{"formula": "PtPb3P2", "sg": "P1", "xc": "DFT (PBE)", "volume [Å³ per atom]": 26.4}
{"formula": "TaPbS2", "sg": "P63/mmc", "xc": "AM05", "volume [Å³ per atom]": 21.4}
{"formula": "rhombohedral Ca3MgNi14", "sg": "R3m, no. 160", "xc": "DFT (PBE)", "volume [Å³ per atom]": 13.8}
{"formula": "zinc-blende GeC", "sg": "F-43m", "xc": "DFT (PBEsol)", "volume [Å³ per atom]": 12.0}
{"formula": "α-cobalt sulphate", "case": "pressure: 1.5 GPa", "experimental value": "CoSO4 (Pnma) at ambient pressure: volume = 11.45 Å³/atom (diffraction)", "xc": "PET-OMat-S (machine-learned potential)", "volume [Å³ per atom]": 11.3}
{"formula": "CaF2-type nickel disilicide", "case": "pressure: 8 GPa", "experimental value": "NiSi2 (Fm-3m) at ambient pressure: volume = 13.17 Å³/atom (diffraction)", "xc": "PET-MAD-S 1.6 (machine-learned potential)", "volume [Å³ per atom]": 12.4}
{"formula": "β-Ga2O3", "sg": "C2/m", "experimental value": "volume = 10.44 Å³/atom (273 K, diffraction)", "xc": "SevenNet-0+D3(BJ) (machine-learned potential)", "volume [Å³ per atom]": 10.8}
{"formula": "hexagonal TaWS4", "sg": "P-6m2, no. 187", "case": "(0001) biaxial strain, ε = +3%", "xc": "r2SCAN+D3(BJ)", "volume [Å³ per atom]": 19.7}
{"formula": "C40 tantalum disilicide", "sg": "P6422, no. 181", "case": "uniaxially strained by +1.5% along [1-100]", "experimental value": "unstrained TaSi2 (P6422): volume = 14.47 Å³/atom (diffraction)", "xc": "DFT (PBEsol)", "volume [Å³ per atom]": 14.5}
{"formula": "monoclinic ordered Ge0.5Si0.5O2", "sg": "C2, no. 5", "case": "pressure: 9 GPa", "xc": "MACE-MPA-0 (machine-learned potential)", "volume [Å³ per atom]": 12.8}
{"formula": "TaNb5P6", "sg": "Imm2", "case": "+1.2% biaxial strain in the (010) plane", "xc": "PET-OMAD-S (machine-learned potential)", "volume [Å³ per atom]": 15.8}
{"formula": "bcc elemental iron", "experimental value": "volume = 11.76 Å³/atom (298 K, diffraction)", "xc": "DFT (PBE)", "volume [Å³ per atom]": 11.5}
{"formula": "Ge5Si11", "sg": "Pm", "case": "+0.5% biaxial strain in the (001) plane", "xc": "GFN1-xTB (tight binding)", "volume [Å³ per atom]": 22.8}
{"formula": "AlNbO4", "sg": "I-4m2", "xc": "SevenNet-l3i5 (machine-learned potential)", "volume [Å³ per atom]": 11.9}
{"formula": "CrMoN2", "sg": "P-3m1", "case": "P-3m1 order with 25% unlike pairs", "xc": "DFT-LDA", "remark": "doubtful: the cells may differ in a second way, such as a distortion that only some of them made, so their differences needn't come from the stated change", "volume [Å³ per atom]": 8.7}
{"formula": "orthorhombic Ca3GeS", "sg": "Imma, no. 74", "case": "uniaxially strained by -1.5% along [010]", "xc": "DFT (PBEsol)", "volume [Å³ per atom]": 27.3}
{"formula": "scheelite SrWO4", "sg": "I41/a", "case": "-1.5% biaxial strain in the (001) plane", "xc": "DFT (PBEsol)", "volume [Å³ per atom]": 14.2}
{"formula": "BiRuO3", "sg": "R3c", "xc": "DFT (PBEsol)", "volume [Å³ per atom]": 11.8}
{"formula": "MgZn3O4", "sg": "R3m", "xc": "DFT (PBE)", "volume [Å³ per atom]": 12.3}
{"formula": "CoNiSnSi", "sg": "P4mm", "case": "-1% biaxial strain in the (001) plane", "xc": "DFT (PBE)", "volume [Å³ per atom]": 14.4}
{"formula": "tetragonal Sr2TiSnO6", "sg": "P4mm, no. 99", "xc": "MACE-MPA-0 (machine-learned potential)", "volume [Å³ per atom]": 13.1}
{"formula": "tetragonal ordered PbZr0.5Ti0.5O3", "sg": "P4/mmm, no. 123", "case": "optimization started from an orthorhombic Pmmm cell", "xc": "r2SCAN meta-GGA", "volume [Å³ per atom]": 13.4}
{"formula": "monoclinic RbAu3S2", "sg": "C2/m, no. 12", "case": "uniaxially strained by -1.5% along [010]", "xc": "MACE-MPA-0 (machine-learned potential)", "volume [Å³ per atom]": 29.5}
{"formula": "rhombohedral Ge2C3", "sg": "R3m, no. 160", "case": "pressure: 8 GPa", "xc": "GFN1-xTB (tight binding)", "volume [Å³ per atom]": 10.6}
{"formula": "rhombohedral TiCrC2", "sg": "R-3m, no. 166", "case": "uniaxially strained by +2% along [11-20]", "xc": "DFT (PBE)", "remark": "doubtful", "volume [Å³ per atom]": 9.3}
{"formula": "trigonal Ti2VS4Se2", "sg": "P3m1, no. 156", "case": "(0001) biaxial strain, ε = -1%", "xc": "PBE+D3(BJ)", "volume [Å³ per atom]": 18.1}
{"formula": "Al6P5As", "sg": "P3m1", "xc": "DFT (PBE)", "volume [Å³ per atom]": 21.3}
{"formula": "trigonal Ni2CuSn", "sg": "P3m1, no. 156", "case": "(0001) biaxial strain, ε = -4.5%", "experimental value": "unstrained Ni2CuSn (Fm-3m): volume = 13.05 Å³/atom (diffraction)", "xc": "r2SCAN meta-GGA", "volume [Å³ per atom]": 12.4}
{"formula": "face-centered cubic iridium", "experimental value": "volume = 14.15 Å³/atom (diffraction)", "xc": "DFT (PBE)", "volume [Å³ per atom]": 14.5}
{"formula": "cubic Tl2DyCuCl6", "sg": "Fm-3m, no. 225", "xc": "DFT (PBEsol)", "volume [Å³ per atom]": 25.6}
{"formula": "rhombohedral HgSnN2", "sg": "R3m, no. 160", "xc": "revPBE", "volume [Å³ per atom]": 17.6}
{"formula": "L12 TiZn3", "experimental value": "volume = 15.20 Å³/atom (diffraction)", "xc": "MACE-MPA-0 (machine-learned potential)", "volume [Å³ per atom]": 15.2}